Simulation summary

CuPd₆AuSn₄ intermetallic (space group No. 164), (10-10) slab, 7.8 Å thick layer / HSE06 (remark: doubtful: it includes the strain energy of another functional's geometry) / surface energy: 1.1 J/m2
SbSeCl (space group No. 11), Se_{Sb}⁰, 24-atom host supercell, chemical potentials taken from the elemental phases / r²SCAN+D3(BJ) (remark: doubtful: it relaxed to a cell whose proportions differ from the given one's by over 8%) / formation energy: 2.1 eV
La2Pt3AuAl4 (space group P-4m2), neutral La interstitial, 40-atom cell / r²SCAN+SOC / density of states within about 0.4 eV of the Fermi level: 0.503 states/eV per atom
CdBiS₂Cl (space group No. 12) / r2SCAN / lattice constant a: 12.87 Å / lattice constant b: 3.986 Å / lattice constant c: 9.479 Å
Ga₅PSb₄ (space group No. 44) / HSE12 / calculated smallest direct gap: 0.975 eV
Ba₂SiS₄ (barium thiosilicate) (space group No. 40), Vac_{Ba}⁰ (11-fold site), 28-atom simulation cell / HSE06 / calculated widest gap near the Fermi level: 2.750 eV / calculated gap between filled and empty levels: 1.109 eV / net spin moment of the cell: 2 μB / largest spin moment on one atom: 0.377 μB
CaAl₂O₄ (monocalcium aluminate) (space group No. 11), H_{O} (site 3 of 4), H doping level: 12.5% / TPSS / calculated widest gap near the Fermi level: 4.380 eV
lanthanum platinum germanide (La₃Pt₂Ge₄) (space group No. 12) / PBEsol / density of states within about 0.4 eV of the Fermi level: 0.523 states/eV per atom
HfIn₂ intermetallic (space group No. 141) / PBEsol / bulk modulus: 95 GPa
scandium iridium oxide (Sc₂IrO₆) (space group No. 136), Sc_{Ir}⁰, 36-atom host supercell, chemical potentials taken from the elemental phases / SevenNet-l3i5 (machine-learned potential) / formation energy: -3.7 eV
TiNbMoAl₅ intermetallic (space group No. 123), Vac_{Al}⁰ (next to 6 Al, 2 Mo, 2 Nb and 2 Ti), 32-atom simulation cell / HSE06 / density of states within about 0.4 eV of the Fermi level: 0.376 states/eV per atom
Co (cobalt) (space group No. 191) / HSE06 (remark: doubtful: the cells may be in different spin or electronic states, so their differences needn't come from the stated change) / magnetic moment: 2.0 μB/atom [measured: Co (fcc): saturation moment per atom = 1.75 μB (total moment, extrapolated to 0 K from data above 722 K, magnetisation)]
calcium bismuth oxide (CaBi₂O₄) (space group No. 12), (001) slab, 18.3 Å thick layer / r2SCAN / ionization potential: 5.8 eV
AlBP₂(100) surface (space group No. 31), 15.5 Å thick layer / SCAN+rVV10 / ionization potential: 5.3 eV
černýite (copper cadmium tin sulfide), Pt_{Sn}, on 1 of 5 sublattice sites / LDA (remark: doubtful: it includes the strain energy of another functional's geometry) / substitution energy: 1.7 eV
TiAg₃ intermetallic (space group No. 225) / PBEsol / density of states within about 0.4 eV of the Fermi level: 0.794 states/eV per atom
Ca₂YCu₂ intermetallic (space group No. 127), Mn_{Cu}, on 1 of 12 sublattice sites / r2SCAN / lattice constant a: 7.449 Å / lattice constant c: 4.581 Å / mean distance from the doped site to its nearest neighbour: 2.457 Å / change in volume per atom: 1.488 %
niobium iron silicide (Nb₅Fe₄Si₄) (space group No. 87), Fe_{Nb}⁰ (12-fold site), 26-atom host supercell, chemical potentials taken from the elemental phases / HSE06 (remark: doubtful: it includes the strain energy of another functional's geometry) / formation energy: -7.8 eV
RuAg₆IrPd intermetallic (space group No. 44) / PBEsol / mean distance from Ir to its 12 nearest neighbours: 2.810 Å
NiAs-type IrSn (space group P63/mmc), Mn substituting for Ir, 5.56% Mn / r2SCAN / density of states within about 0.4 eV of the Fermi level: 0.421 states/eV per atom / spin polarisation near the Fermi level: -5.62 % / net spin moment of the cell: 4.056 μB / largest spin moment on one atom: 4.048 μB
Co₂AgAl₄ intermetallic (space group No. 166) / r2SCAN / density of states within about 0.4 eV of the Fermi level: 0.453 states/eV per atom / spin polarisation near the Fermi level: -32.20 % / largest spin moment on one atom: 1.044 μB
Mo2Se3Te (space group P2/m), sheet, 2 layers / LDA / calculated band gap: 1.0 eV [measured: Mo2Se3Te (alloy, P63/mmc): optical gap = 1.42 eV (1 layer, photoluminescence peak)]
RbAlO₂ (rubidium aluminate) (space group No. 122), (110) slab, 11.9 Å thick layer / HSE06 / calculated band gap: 4.4 eV
Fe₂Al₃ intermetallic (space group No. 139) / MEAM (force field) (remark: without LO-TO splitting) / highest zone-center phonon: 321 cm-1